Simulation summary

When rhombohedral NiMn2TiO6 (space group No. 146) is calculated with r2SCAN+rVV10, the magnetic moment per atom is 0.40 μB per atom.

We ran a learned potential, on a structure that the potential relaxed and DFT didn't on rhombohedral Ba3CoFe2O9 (space group No. 160) and found that its MLIP-relaxed volume (no DFT relaxation) is 12.77 Å³ per atom, its energy of formation ΔEf from a machine-learned interatomic potential at the geometry optimized with that potential rather than DFT is -2.182 eV per atom and its MLIP energy above competing phases (MLIP-relaxed structure, no DFT relaxation) is 11 meV/atom.

We ran r²SCAN on triclinic CaPd4Ti2O13 (space group No. 2) and found that its crystallographic density Dx is 5.23 g/cc and its E_coh is 4.70 eV per atom.

When trigonal CoF2 (space group No. 162) is calculated with r2SCAN+U, the mean atomic volume is 11.4 Å³ per atom. Experimentally, CoF2 (P42/mnm) has a volume of 11.69 Å³/atom (diffraction).

When orthorhombic KNiPdF5 (space group No. 38) is calculated with r2SCAN+U fit to orders, Monte Carlo, the Néel temperature from energy mapping is 446 K.

When MnFeGe4 (space group P4/nbm) is calculated with r²SCAN, the crystallographic density Dx is 7.47 g/cc, the energy relative to the most stable decomposition products is 153 meV/atom, the E_coh is 3.83 eV per atom and the density of states at the Fermi level is 0.35 per eV per atom.

When monoclinic CsGaHP3O10 (space group No. 13) is calculated with G0W0@r2SCAN, the calculated direct–fundamental quasiparticle gap difference (G₀W₀, electron–hole interaction neglected) is 0.00 eV.

We ran HSE on LT-LiCoO2 and found that its calculated minimum direct energy gap is 4.39 eV and its crystallographic density Dx is 5.18 g/cc. Measurements on LiCoO2 (layered rhombohedral, R-3m) find a density of 5.05 g/cm³.

When cubic SrTcO3 (space group No. 221) is calculated with r2SCAN linear response, mean field, the molecular-field Néel point from a linear-response calculation is 1216 K.

When NaCuMnO4 (space group C2/m) is calculated with r2SCAN+U, the formation energy per atom is -1.50 eV per atom.

When monoclinic Y2SnSe5 (space group No. 12) is calculated with r2SCAN+rVV10, the formation energy per atom is -1.47 eV per atom.

When monoclinic U4PuN5 (space group No. 8) is calculated with r²SCAN, the crystallographic density Dx is 14.20 g/cc, the energy relative to the most stable decomposition products is 27 meV/atom, the E_coh is 6.41 eV per atom and the density of states at the Fermi level is 0.73 per eV per atom.

We ran r2SCAN+U on cubic Sr2NiMnO6 (space group No. 225) and found that its mean atomic volume is 11.3 Å³ per atom.

When monoclinic ScAlO3 (space group No. 15) is calculated with GGA-PBE, the formation energy per atom is -3.24 eV per atom.

We ran r²SCAN on orthorhombic Y5NiGaPb (space group No. 69) and found that its calculated bandgap energy is 0.00 eV.

When trigonal WReOs2B2 (space group No. 156) is calculated with r²SCAN, the bulk modulus K is 367 GPa.

When η-Ta2N3 is calculated with GGA-PBE, the magnetic moment per atom is 0.00 μB per atom.

We ran HSE on NaRuP3 (space group P213) and found that its calculated bandgap energy is 1.75 eV.

We ran HSE on orthorhombic Fe3VO6 (space group No. 33) and found that its calculated bandgap energy is 1.86 eV.

We ran r²SCAN on monoclinic Sc2ThS4 (space group No. 10) and found that its shear modulus is 44 GPa and its modulus of elasticity in tension is 113 GPa.

We ran r²SCAN on tetragonal RbTl2F7 (space group No. 139) and found that its magnetic moment per atom is 0.00 μB per atom.

We ran r²SCAN on tetragonal ZrMn2FeIr4 (space group No. 139) and found that its magnetic moment per atom is 0.55 μB per atom.

When orthorhombic Ba2CdAs2 (space group No. 36) is calculated with HSEsol, the calculated bandgap energy is 1.02 eV.

We ran HSE on β-V2O5 and found that its calculated bandgap energy is 2.89 eV. In experiments on V2O5 (Pmmn), the band gap is 2.06 eV (powder, diffuse reflectance).